## Hf2SnGeO8 in Cmmm, on the lattice of Hf2TiGeO8
GW (G0W0@r2SCAN) results
calculated band gap: 4.34 eV

## scheelite-type LuVO4 in I41/a, +1.5% shear strain between [001] and [100]
LAK results
calculated band gap: 3.05 eV
experiment: unstrained LuVO4 (I41/amd): band gap 3.87 eV (luminescence excitation spectra)

## Ge4SSeTe2 in Fmm2
DFT-HSE06 results
calculated band gap: 0.23 eV

## NiSiS in Pca2_1, in the unit cell of PtSiS
MS-B86bl results
calculated band gap: 0.41 eV

## La2WO6 in Pmn21, -2.25% biaxial strain in the (001) plane, other dimensions held
HISS results
calculated band gap: 5.14 eV

## UCoSb in F-43m
r2SCAN+SOC results
calculated band gap: 0.00 eV

## TaMoRu3Co3 in P-4m2
WC results
calculated band gap: 0.00 eV

## Hf4Se7Te in P3m1, -4.5% biaxial strain in (0001), no Poisson relaxation
TASK results
calculated band gap: 0.00 eV

## Zr3TiC2Sn2 in P3m1
DFT-HSE06 results
calculated band gap: 0.00 eV

## Ni6Au2SnPb11 in Pm
HSE12 results
calculated band gap: 0.00 eV

## SrPdCl6 in R-3m
TPSS results
calculated band gap: 0.83 eV

## Ta3Co in Cmcm
DFT-HSE06 results
calculated band gap: 0.00 eV

## ScInAl2N4 in C2/m
DD-r2SCANH results
calculated band gap: 3.35 eV

## Au2Zn2F7 in C2/m
DFT-HSE06 results
calculated band gap: 0.00 eV

## NiMo7 in P4/mmm, in the unit cell of TiMo7
WC results
calculated band gap: 0.00 eV

## pre-perovskite PTO, at 15 GPa
DFT-r2SCAN results
calculated band gap: 2.04 eV

## hafnium disulfide in P6_3/mmc
rev-vdW-DF2 results
remark: doubtful: the gap is so narrow that the bands may be crossed or inverted
calculated band gap: 0.03 eV
experiment: HfS2 (P-3m1): band gap 1.7 eV

## Ag3HfF7 in Cm, +2.4% strain along the [100] axis, no transverse cell relaxation
DFT-HSE06 results
calculated band gap: 3.54 eV

## AgLiMnAsTe4 in I-4
LAK results
calculated band gap: 0.00 eV

## CrPd6In in P4/mmm, +1% strain applied along the [100] axis
DFT-PBEsol results
calculated band gap: 0.00 eV

## Ti2W2Cu3 in P3m1, in the unit cell of Ta2Ti2Cu3
DFT-HSE06 results
calculated band gap: 0.00 eV

## InGa7Se7S in P3m1
HSE06@PBE results
calculated band gap: 1.61 eV

## TiZr6Bi in P-3
DFT-PBEsol results
calculated band gap: 0.00 eV

## KLiCrO4 in I-4, (001)-plane biaxial strain: +1%
DFT-HSE06 results
calculated band gap: 4.59 eV